DFT results

| Compound | Symmetry | System | Method | Remark | Result | observed |
|---|---|---|---|---|---|---|
| HgZnSSe | P3m1, trigonal | ε_biax = -1.5% in the (10-10) plane | M11 | - | calculated smallest direct gap 5.588 eV | - |
| Cd2As2O7 | P-1, triclinic | in the Mg2As2O7 lattice | hybrid DFT (HSE06) | - | calculated smallest direct gap 3.865 eV; median of the optical transition energies 11.59 eV | - |
| CuNbO3 | R-3 | - | hybrid DFT (HSE06) | - | calculated smallest direct gap 2.379 eV; median of the optical transition energies 4.056 eV | CuNbO3 (C2/m): smallest direct gap 2.09 eV (powder, diffuse reflectance) |
| AlIn2BN4 | R3m, rhombohedral | - | hybrid DFT (HSE06) | - | calculated smallest direct gap 1.745 eV | - |
| GaAl3In6P10 | Pm, monoclinic | ε_biax = -1.5% in the (100) plane | hybrid DFT (HSE06) | - | calculated smallest direct gap 1.909 eV; hole eff. mass (directional harmonic avg.) 0.271 m_e; ΔE vs. the undeformed cell 5.139 meV atom⁻¹; mean in-plane normal stress in the tension-positive convention -2.520 GPa | - |
| Hf4ZrS10 | C2/m | +3% shear strain between [010] and [001] | GLLB-SC | - | calculated smallest direct gap 2.028 eV | - |
| SnMg3Si2O8 | C2/m, monoclinic | ε_biax = -2% in the (100) plane | hybrid DFT (HSE06) | - | calculated smallest direct gap 3.408 eV; ΔE vs. the undeformed cell 6.045 meV atom⁻¹; mean in-plane normal stress in the tension-positive convention -3.856 GPa | - |
| tetragonal CaTiO3 | I4/mcm | +1.5% shear strain between [100] and [001] | SCAN+rVV10 | - | calculated smallest direct gap 2.761 eV | unstrained CaTiO3 (orthorhombic perovskite, Pnma): smallest direct gap 3.5 eV (Gamma-Gamma, approximate) |
| Mg10N4SeS3 | P1, triclinic | - | SCAN | - | calculated smallest direct gap 1.900 eV | - |
| Hf2Pb3S7 | I4/mmm, tetragonal | - | r2SCANh | - | calculated smallest direct gap 2.132 eV | - |
| MoLa2O6 | I-42m, tetragonal | - | B3PW91 | - | calculated smallest direct gap 5.356 eV | band gap 3.65 eV (powder, absorption edge from reflection spectrum) |
| LiLuNiPb | F-43m | - | DFT-PBEsol | - | calculated smallest direct gap 0.891 eV | - |
| SnGe6Se3Te4 | R3m, rhombohedral | ε_biax = -0.75% in the (0001) plane | rev-vdW-DF2 | - | calculated smallest direct gap 0.435 eV | - |
| Cu2CaS2 | P-3m1, trigonal | - | hybrid DFT (HSE06) | - | calculated smallest direct gap 2.377 eV; hole eff. mass (directional harmonic avg.) 0.461 m_e | - |
| SiTe | Cmc2_1, orthorhombic | -0.75% [001] uniaxial strain | rev-vdW-DF2 | - | calculated smallest direct gap 0.458 eV | - |
| C10H12N2O8S2 | P-1 | +2% biaxial strain in the (001) plane, other dimensions held | r2SCANh | - | calculated smallest direct gap 4.689 eV | - |
| C3F6 | P-1, triclinic | 2 GPa | HSE06+D3(BJ) | - | calculated smallest direct gap 6.719 eV | - |
| Mo2S3Te | - | 2D sheet | GW (G0W0 from r2SCAN) | - | calculated smallest direct gap 2.267 eV | - |
| Cd3Hg3SSe5 | P3m1, trigonal | - | HSEsol | - | calculated smallest direct gap 0.450 eV | - |
| MgC2 | P4_2/mnm, tetragonal | ε_biax = +0.75% in the (110) plane | hybrid DFT (HSE06) | - | calculated smallest direct gap 4.061 eV; ΔE vs. the undeformed cell 0.802 meV atom⁻¹; mean in-plane normal stress in the tension-positive convention 1.443 GPa | - |
| α-LiIO3 | - | -1% [0001] uniaxial strain | DFT (LDA) | - | calculated smallest direct gap 2.915 eV | - |
| Mo3S5Se | R3, rhombohedral | - | GFN1-xTB (tight binding) | doubtful: it relaxed to a cell whose proportions differ from the given one's by over 8% | calculated smallest direct gap 0.533 eV | - |
| Na2ZnBr4 | Cmmm | +1% biaxial strain in the (001) plane | HSEsol | - | calculated smallest direct gap 4.365 eV | - |
| Sc4C3 | I-43d | +0.5% biaxial strain in the (001) plane | hybrid DFT (HSE06) | - | calculated smallest direct gap 1.046 eV; ΔE vs. the undeformed cell 0.479 meV atom⁻¹; mean in-plane normal stress in the tension-positive convention 1.234 GPa | - |
| C7H5Br2NO2 | P-1, triclinic | - | DFT (LDA) | - | calculated smallest direct gap 2.752 eV | - |
| SrBaAs2O6 | Cm, monoclinic | - | DFT (r2SCAN) | - | calculated smallest direct gap 2.206 eV | - |
| Bi2NaLiS4 | P2/m, monoclinic | in the LiNaBi2Se4 lattice | DSH | - | calculated smallest direct gap 2.341 eV | - |
| V2Ag2MgBaO8 | P-3, trigonal | -0.8% [0001] uniaxial strain | DFT-PBEsol | - | calculated smallest direct gap 2.827 eV | - |
| C4H6N4O3Se2 | P-1, triclinic | - | r2SCAN+rVV10 | - | calculated smallest direct gap 3.364 eV | - |
| CsRbSnF6 | P312 | - | PBEsol0 | - | calculated smallest direct gap 8.448 eV | - |
| LaBaNaBr6 | P3, trigonal | - | DFT-PBEsol | - | calculated smallest direct gap 3.268 eV | - |
| Ti2Br5I | Amm2, orthorhombic | - | SOGGA | doubtful: the gap is so narrow that the bands may be crossed or inverted | calculated smallest direct gap 0.149 eV | - |